| Compound | Space group | Case | observed | Method | Atomic volume [Å³ per atom] |
|---|---|---|---|---|---|
| AuSbSe | C2/m | under 4 GPa | - | MACE-MPA-0 (machine-learned potential) | 24.6 |
| GaAlO₃ | P2/m | - | - | GAM | 14.7 |
| La₂MnPt₃As₄ | P4̄m2 | AFM, alternating (100) planes | - | DFT-r2SCAN | 19.9 |
| C₁₃H₁₂N₂O₂ | P1̄ | +2.4% equibiaxial strain in (001) | unstrained C13H12N2O2 (P-1): volume = 10.06 Å³/atom (298 K, diffraction) | r2SCAN+D3(BJ) | 9.5 |
| C₄₈H₂₀Cl₄ | P1̄ | - | volume = 10.75 Å³/atom (200 K, diffraction) | rVV10 | 10.3 |
| WHf₂Si₂C₅ | R3m | - | - | DFT-r2SCAN | 13.0 |
| InSbSSe2 | P3m1 | -0.5% uniaxial strain along [11-20] | - | rev-vdW-DF2 | 25.5 |
| IrCo2Cu2Al | Imm2 | at 3 GPa | - | PET-OMat-S (machine-learned potential) | 12.4 |